Task: estimate the PBEsol result for Cu4Al4PSe6Br in F-43m.
Answer: compression modulus 73 GPa

Task: estimate the r²SCAN+rVV10 result for Ge2SiO6 in P42/mnm.
Answer: calculated direct band gap 3.56 eV

Q: What does HSE06 give for FeAsO4 (ferric arsenate) in P3_121?
A: The maximum local magnetic moment is 3.87 μB, the magnetic polarization J is 0.00 T and the lowest energy among non-FM spin configurations, referenced to FM is -14 meV per magnetic atom.
When FeAsO4 (P21/c) is measured, the ordered moment is 4.01 μB (for Fe, 4.2 K, time-of-flight neutron powder diffraction).

Task: estimate the r²SCAN result for RhPO4 in Imma.
Answer: calculated direct band gap 1.54 eV

Q: What does r²SCAN give for the (0001) face of Pt7IrO15F in P3_2?
A: The γ_surf is 1.38 J m⁻².

Q: What does HSE06 give for PbThCl6 in P-31c?
A: The calculated electronic band gap is 4.80 eV.

Task: estimate the vdW-DF-cx result for BSe (boron monoselenide) in R-3m.
Answer: total magnetic moment per atom 0.00 μB per atom

Task: estimate the r²SCAN result for the (1 0 1) face of CsLuO2 in I-42d (remark: perhaps lowered by a distortion).
Answer: γ_surf 0.84 J m⁻²

Q: What does r²SCAN, at 300 K with vibrations give for WTc2Si in Fm-3m?
A: The equilibrium volume at 300 K (r2SCAN + phonons) is 14.08 Å3/atom.

Task: estimate the r²SCAN+rVV10 result for the (0001) face of Sn3Se4 in R-3m.
Answer: electron work function 5.27 eV

Q: What does r²SCAN give for Ca2AlPCl4 in P-3m1?
A: The calculated electronic band gap is 2.14 eV.

Q: What does DD-r²SCANH with spin-orbit coupling give for beta-CsBiS2 in P2_1/c?
A: The calculated electronic band gap is 2.66 eV.
Experiment gives it a band gap of 1.43 eV (β, CsSbS2 type).